Within GLLB-SC, O3PbSi (space group Pm-3m) is found to have a calculated band gap of 3.17 eV.

Within PBE0@PBE, antifluorite K2Te is found to have a calculated band gap of 3.54 eV.

Within PBEsol, Hf3O8Si (space group Immm) (Immm-type ordering) is found to have a calculated band gap of 2.68 eV.

CuPt-ordered AsIn2Sb (space group R3m) ((11-20) in-plane biaxial strain of +0.8%) was studied in PBEsol, where its calculated band gap equals 0.00 eV. Experiment gives InAs0.50Sb0.50 (alloy, zinc blende, F-43m) a band gap of 0.11 eV (film, 5 K, magneto-infrared transmission).